Computed values

[r2SCAN meta-GGA] AgPdI₃O₉ (P1̄): mean atomic volume = 15.8 Å3/atom [experiment: volume = 15.61 Å³/atom (173 K, diffraction)]
[r2SCAN meta-GGA] Ga₂ZnAu₈ (P1̄): mean atomic volume = 17.4 Å3/atom
[r²SCAN+rVV10] BPN₃H₉ (P2₁/c): mean atomic volume = 8.8 Å3/atom [experiment: volume = 9.78 Å³/atom (diffraction)]
[r2SCAN meta-GGA] Pt₂RuNi (I4/mmm): mean atomic volume = 13.7 Å3/atom
[r2SCAN meta-GGA] NbHf₂B₆ (P6/mmm): mean atomic volume = 9.7 Å3/atom
[r2SCAN meta-GGA] YBC (C2/m): mean atomic volume = 14.1 Å3/atom
[r²SCAN+rVV10] PaLaNa₂Se₄ (P2/m): mean atomic volume = 27.0 Å3/atom
[r²SCAN+rVV10] VLiCs₂Se₄ (Fddd): mean atomic volume = 32.6 Å3/atom
[r²SCAN+U] BiFeSe₃O₉ (P2₁2₁2₁): mean atomic volume = 15.2 Å3/atom
[r2SCAN meta-GGA] Ag₂CoLa₈ (C2/m): mean atomic volume = 32.8 Å3/atom
[r2SCAN meta-GGA] Rb2Mg5Tl3 (I4/mmm): mean atomic volume = 30.9 Å3/atom
[r²SCAN+rVV10] SmSrNaCl₆ (P3̄1c): mean atomic volume = 28.9 Å3/atom
[r²SCAN+U] Mn₂O₃F (C2): mean atomic volume = 10.0 Å3/atom
[r2SCAN meta-GGA] ScMnGa4 (Pmma): mean atomic volume = 16.2 Å3/atom
[r2SCAN meta-GGA] MgEr₂ (I4/mmm): mean atomic volume = 28.4 Å3/atom
[r2SCAN meta-GGA] Ti2Co3Pt3 (Pmmm): mean atomic volume = 13.4 Å3/atom
[r2SCAN meta-GGA] Ba3Pt2Ag2Zn4 (P-3m1): mean atomic volume = 26.1 Å3/atom
[r2SCAN meta-GGA] Pd₃MgB (Cc): mean atomic volume = 13.9 Å3/atom
[r2SCAN meta-GGA] Rh₆NiFe (P4/mmm): mean atomic volume = 13.3 Å3/atom
[r2SCAN meta-GGA] Zn₈Au₂Pd (Imm2): mean atomic volume = 15.2 Å3/atom
[r2SCAN meta-GGA] ZnLaSi (I4̄m2): mean atomic volume = 22.4 Å3/atom
[r²SCAN+rVV10] ZnRuBa₂N (P4/mmm): mean atomic volume = 24.8 Å3/atom
[r²SCAN+rVV10] TlAgSe (P-6m2): mean atomic volume = 25.8 Å3/atom [experiment: TlAgSe (Pnma): volume = 25.11 Å³/atom (diffraction)]
[r²SCAN+U] ZnCrTi(PO4)3 (R3c): mean atomic volume = 11.9 Å3/atom
[r2SCAN meta-GGA] Au₂La₂Ge₃ (Cmcm): mean atomic volume = 22.4 Å3/atom
[r2SCAN meta-GGA] SnCu₃Pd₁₂ (P4/mmm): mean atomic volume = 14.6 Å3/atom
[r2SCAN meta-GGA] ReCa₂NaN₄ (Pmn2₁): mean atomic volume = 16.3 Å3/atom
[r2SCAN meta-GGA] SnNiSe₄ (Imma): mean atomic volume = 24.0 Å3/atom
[r2SCAN meta-GGA] In₂Au₆Cu (P4₂/mnm): mean atomic volume = 17.6 Å3/atom
[r²SCAN+rVV10] NbTl₂Br₄Cl₂ (C2/m): mean atomic volume = 29.1 Å3/atom
[r2SCAN meta-GGA] ZnPd₂La (Pnma): mean atomic volume = 19.5 Å3/atom
[r2SCAN meta-GGA] Zn₅Au₂Co (I4/mmm): mean atomic volume = 14.3 Å3/atom